beta-cristobalite SiO2 (space group I-42d, tetragonal), -1.2% biaxial strain in the (100) plane by BKS (force field) => volume 16.4 Å³ per atom [experiment: unstrained SiO2 (P3221): volume 12.54 Å³/atom (diffraction)]
Zn2Ag5Mg (space group I4/mmm, tetragonal) by PET-OMAD-S (machine-learned potential) => volume 16.1 Å³ per atom